DFT results

With SCAN, we obtain for Hf6CoNi3Si6 (space group Cm, monoclinic) (+1.5% (001) biaxial strain) a DOS within ~0.4 eV of E_F of 0.489 states/eV per atom.

Calculations on Hf3ScTi4Si8 (space group Pm) (+2.4% biaxial strain in the (001) plane) with PET-OMat-S (machine-learned potential) yield a strain energy E_s of 16.34 meV/atom and a mean in-plane stress (negative in compression) of 6.414 GPa.

With PBE, we obtain for CaZnAsI (space group Pmm2, orthorhombic) (remark: doubtful: it includes the strain energy of another functional's geometry) a ΔE_f of -0.76 eV atom⁻¹.

With SevenNet-0 (machine-learned potential), we obtain for Zr6CoZn (space group Pm-3) a ΔE_f of -0.02 eV atom⁻¹.

Calculations on K2NaGaP2 (space group Ibam, orthorhombic) (-3% [010] uniaxial strain) with PBE+D4 (remark: doubtful) yield a harmonic mean of the directional hole effective masses of 0.523 m_0.

Calculations on La2PtGeO6 (space group R-3, rhombohedral) (at the lattice parameters of La2PtSiO6) with AM05 yield a DOS within ~0.2 eV of E_F of 0.423 states/eV per atom.

Calculations on GaBC (space group P-6m2, hexagonal) with r2SCAN (remark: doubtful) yield an atomic volume of 10.9 Å³/atom.

With r2SCAN, we obtain for La2Mn2O3Se2 (space group I4/mmm) (-1% uniaxial strain along [100]) a net spin moment of 0.00 μB/atom.

Calculations on HfZrSi2O8 (space group P-4m2, tetragonal) with PBE yield an atomic volume of 10.5 Å³/atom.

Calculations on cubic double perovskite Ba2BiTaO6 with PBEsol yield an arithmetic mean of the Voigt and Reuss shear moduli of 59.23 GPa, a Young's modulus E in the Hill approximation of 155.6 GPa, a stiffness matrix element C11 of 277.5 GPa, a stiffness matrix element C12 of 69.75 GPa and a stiffness matrix element C44 of 39.92 GPa.

Calculations on cubic ReO3 (space group Pm-3m) (started as R-3c) with PBEsol yield a ΔE_f of -1.72 eV atom⁻¹. Experiment gives it a formation enthalpy of -147 kcal/mol (298 K).

Calculations on In2AsBi (space group P-4m2, tetragonal) with PBEsol yield an atomic volume of 25.6 Å³/atom.

Calculations on Zr2S3Se (space group P3m1, trigonal) with PBEsol yield a harmonic mean of the directional hole effective masses of 0.284 m_0.

Calculations on Hg6S2Se3Te (space group P3m1, trigonal) (-1% (0001) biaxial strain) with r2SCAN yield a strain energy E_s of 1.454 meV/atom and a mean in-plane stress (negative in compression) of -0.804 GPa.

With SevenNet-0 (machine-learned potential), we obtain for ferroelectric LiNbO3 (space group R3c) (+0.8% uniaxial strain along [11-20]) a strain energy E_s of 0.264 meV/atom and a stress along the uniaxial loading direction (positive for tension) of 0.955 GPa.

Calculations on Y2Cr3Ge5 (space group C2/c, monoclinic) with PBE yield an atomic volume of 17.7 Å³/atom.

Calculations on MnCoNiGe (space group F-43m, cubic) with PBEsol yield an atomic volume of 11.6 Å³/atom.

Calculations on Fe2CoNi (space group P4/mmm) (-2.25% uniaxial strain along [100]) with rev-vdW-DF2 (remark: doubtful: it includes the strain energy of another functional's geometry) yield a strain energy E_s of 2.642 meV/atom.

Calculations on Zr3Ge3N8 (space group R3, rhombohedral) (+1% (0001) biaxial strain) with LDA yield a computed smallest valence-to-conduction band gap at the same k-point of 2.205 eV.

Calculations on Ce2HfO6 (space group P-3m1, trigonal) with PBE (remark: doubtful) yield an average electron effective mass of 4.43 m_0.

Calculations on Zn2SSe (space group P-4m2, tetragonal) with HSE06 yield a computed E_g of 2.79 eV.

Calculations on AgCu3Ni2Sn2 (space group Pm, monoclinic) with PBEsol yield a computed E_g of 0.00 eV.

With rev-vdW-DF2, we obtain for SnWSeTe3 (space group P3m1) (at 3 GPa) a unit cell dimension a of 3.547 Å, a c of 13.97 Å, a D_calc of 8.337 g/cc, a mean NN distance of 2.798 Å, a minimum distance from Sn to its nearest neighbors of 2.682 Å and a largest Sn–ligand distance in the first coordination shell of 2.682 Å.

With PBE, we obtain for IrPtSi2 (space group P21/m) a DOS within ~0.2 eV of E_F of 0.131 states/eV per atom.

With PBEsol, we obtain for CoMnV2O7 (space group C2, monoclinic) (-1.5% [010] uniaxial strain) a maximum spin magnetic moment on a single atom of 3.558 μB, a strain energy E_s of 0.609 meV/atom and a stress along the uniaxial loading direction (positive for tension) of -1.020 GPa.

Calculations on Nb2CoNiSi2 (space group R-3m, rhombohedral) with SevenNet-l3i5 (machine-learned potential) yield a lowest optical phonon frequency at Γ (imaginary shown as negative) of 115.7 cm-1.

With PBE, we obtain for BaPbO2S (space group P4/mmm, tetragonal) (at 4.5 gigapascals) a unit cell dimension a of 4.360 Å, a c of 5.100 Å, a D_calc of 6.998 g/cc, a mean NN distance of 2.435 Å, a minimum distance from Pb to its nearest neighbors of 2.180 Å and a largest Pb–ligand distance in the first coordination shell of 2.180 Å.

Calculations on Ag2Cu3Se4 (space group P-43m) (+1.6% biaxial strain in the (001) plane) with LDA yield a strain energy E_s of 1.282 meV/atom and a mean in-plane stress (negative in compression) of 0.618 GPa.

With MACE-MPA-0 (machine-learned potential), we obtain for Pb3Zr2TiO9 (space group Amm2, orthorhombic) (-1.5% (100) biaxial strain) an atomic volume of 14.3 Å³/atom.

With PBEsol, we obtain for Au5Pd3Sn8 (space group P-3m1, trigonal) a ΔE_f of -0.34 eV atom⁻¹.

Calculations on HfTiSi4 (space group Amm2, orthorhombic) (-0.5% [001] uniaxial strain) with PBE (remark: doubtful: the average over energy may be far from the value at the Fermi level itself, and can even change the other way) yield a DOS within ~0.2 eV of E_F of 0.241 states/eV per atom.

Calculations on SrO2 (space group Fm-3m, cubic) (at 4 gigapascals) with PBEsol yield an atomic volume of 15.4 Å³/atom. Experiment gives SrO2 (I4/mmm) at ambient pressure a volume of 13.76 Å³/atom (diffraction).